orthorhombic In8SeS4Te3 (space group Cmm2), -0.75% [001] uniaxial strain / DFT-PBEsol / V/N 26.9 Å³ per atom
vacancy-ordered double perovskite cesium chlorostannate (space group Fm-3m) / GLLB-SC (remark: doubtful) / harmonic mean of the directional hole effective masses 2.757 m₀
monoclinic Cd2WMoO8 (space group P2), +2.4% uniaxial deformation along [001], cell otherwise fixed / DFT-PBEsol / average nearest-neighbor distance ⟨dNN⟩ 1.904 angstrom / smallest first-neighbour distance of molybdenum 1.772 angstrom / distance from Mo to its farthest first-shell neighbor 1.920 angstrom
orthorhombic TiNbO4 (space group Cmmm), biaxial ε∥ = +3%, (001) plane / DFT-PBEsol / V/N 11.4 Å³ per atom
hcp copper (space group P6_3/mmc), biaxial ε∥ = -1%, (0001) plane / DFT (LDA) / density of states N(E) averaged over approximately EF ± 0.2 eV 0.312 states/eV per atom / mean Fermi velocity ⟨vF⟩ 10.31 10⁵ m/s / strain energy per atom 2.522 meV atom⁻¹ / average in-plane stress (tensile positive) -3.881 GPa
PbSi7C8 (space group P3m1) / PET-OMat-S (machine-learned potential) / V/N 11.4 Å³ per atom
trigonal hafnium zirconate (space group P-3m1) / r²SCAN+rVV10 / calculated VBM–CBM gap 4.55 eV
tetragonal MnFe3Ni4 (space group I4/mmm), +0.5% [001] uniaxial strain / DFT-PBE / V/N 11.5 Å³ per atom
BaPt5 (space group P6/mmm) / DFT-PBE / density of states N(E) averaged over approximately EF ± 0.2 eV 0.670 states/eV per atom
tetragonal Ti2Ni (space group I4/mcm) / r²SCAN+rVV10 / density of states N(E) averaged over approximately EF ± 0.2 eV 1.337 states/eV per atom
Pb2NbZrO6 (space group P4/mmm), -3% biaxial strain in the (001) plane / DFT-PBE / lattice strain perpendicular to the (001) planes 2.260 %
InAl3N4 (space group P3m1), -0.5% biaxial strain in the (0001) plane / DFT-PBEsol / V/N 11.6 Å³ per atom
cubic CoPt (space group Pm-3m) / DFT-PBE (remark: without LO-TO splitting) / maximum zone-center phonon frequency (no LO-TO splitting) 195 cm⁻¹
Au7Cu3 (space group C2) / revPBE (remark: doubtful: it includes the strain energy of another functional's geometry) / ΔHf 0.00 eV per atom
NaF2, freestanding sheet / DFT-PBEsol (remark: doubtful) / density of states N(E) averaged over approximately EF ± 0.4 eV 0.206 states/eV per atom
rhombohedral Na2HfMoO6 (space group R3) / DFT-PBE (remark: doubtful) / effective mass of electrons 0.63 m₀
tetragonal BaCaHf2O6 (space group P4/mmm) / SevenNet-l3i5 (machine-learned potential) / elastic stiffness coefficient c44 65.66 GPa / Poisson's ratio νH in the Hill approximation 0.270 / longitudinal sound velocity vl (polycrystalline) 6.188 km/s / polycrystalline shear wave velocity 3.474 km/s / Debye temperature (elastic) 473.9 K
tetragonal InGaN2 (space group P-4m2) / DFT-PBEsol (remark: without LO-TO splitting) / maximum zone-center phonon frequency (no LO-TO splitting) 611 cm⁻¹
tetragonal Hf4Zr3C3N4 (space group I4mm), +2% [100] uniaxial strain / DFT-PBE / V/N 12.4 Å³ per atom
hexagonal V4ZnPbC2 (space group P-6m2) / DFT-PBE / density of states N(E) averaged over approximately EF ± 0.2 eV 0.775 states/eV per atom
rhombohedral YbZnS2 (space group R-3m), 6 GPa / DFT-PBE / unit-cell parameter a 3.746 angstrom / lattice parameter c 17.87 angstrom / ρ_calc 6.939 g/cc / average nearest-neighbor distance ⟨dNN⟩ 2.586 angstrom / smallest first-neighbour distance of zinc 2.543 angstrom / distance from Zn to its farthest first-shell neighbor 2.543 angstrom
cubic perovskite SrNbO3 (space group Pm-3m), +0.75% biaxial strain in the (110) plane / DFT-PBE / V/N 13.5 Å³ per atom; vs measured: unstrained SrNbO3 (Pnma): volume 13.07 Å³/atom (diffraction)
rhombohedral PbSnSSe (space group R3m), biaxial ε∥ = +2%, (0001) plane / DFT-PBEsol / V/N 26.3 Å³ per atom
zinc-blende ZnSe (space group F-43m), -2% uniaxial strain along [111] / DFT-PBEsol / unit-cell parameter a 5.621 angstrom / ρ_calc 5.402 g/cc / average nearest-neighbor distance ⟨dNN⟩ 2.423 angstrom / smallest first-neighbour distance of selenium 2.423 angstrom / distance from Se to its farthest first-shell neighbor 2.438 angstrom / mean strain normal to the load axis 0.524 %; vs measured: unstrained ZnSe (cubic, F-43m): a = 5.668 Å (300 K), density 5.26 g/cm³
hexagonal AgBPb (space group P6_3/mmc) / DFT (LDA) / density of states N(E) averaged over approximately EF ± 0.2 eV 0.201 states/eV per atom
W3NbGeSi7 (space group I4mm) / DFT-PBE / ΔHf -0.32 eV per atom
W3Mo5N8 (space group P3m1) / DFT-PBE / density of states N(E) averaged over approximately EF ± 0.4 eV 0.382 states/eV per atom
tetragonal Sr2RuSnO6 (space group P4/mmm) / DFT-r2SCAN (remark: doubtful) / magnetic moment 0.21 Bohr magnetons per atom
wurtzite gallium monophosphide (space group P6_3mc) / DFT-PBEsol / calculated VBM–CBM gap 1.20 eV; vs measured: GaP (P63mc): band gap 2.19 eV (nanostructure, film, 10 K, photoluminescence excitation)
cubic BaSrHfSnO6 (space group F-43m), -0.75% [110] uniaxial strain / DFT-PBEsol / calculated VBM–CBM gap 4.08 eV
BaSnSe2Te, sheet / WC / density of states N(E) averaged over approximately EF ± 0.2 eV 1.117 states/eV per atom
monoclinic Pb2OF5 (space group C2/m) / LAK / harmonic mean of the directional hole effective masses 1.397 m₀